First-principles data

MACE-MPA-0 (machine-learned potential) gives tetragonal NbSiAs [P4/nmm] (biaxial ε∥ = -1%, (001) plane) a mean atomic volume of 16.2 Å^3/atom. When unstrained NbSiAs (P4/nmm) is measured, the volume is 16.04 Å³/atom (diffraction).